Computed values

In2NP (P3m1), (10-10) biaxial strain, ε = +0.8% | DFT (LDA) | volume 19.9 Å³ per atom
willemite-II silicon nitride (I-43d), under uniaxial strain of -2.4% in the [111] direction | MACE-MPA-0 (machine-learned potential) | volume 9.6 Å³ per atom [measured: unstrained Si3N4 (P63/m): volume = 10.39 Å³/atom (200 K, diffraction)]
Ba2RuNbO6 (P4/mmm), under uniaxial strain of +3% in the [110] direction | DFT-PBEsol | volume 13.2 Å³ per atom
Ge2ZrSnO6 (I4mm) | SevenNet-0 (machine-learned potential) | volume 13.9 Å³ per atom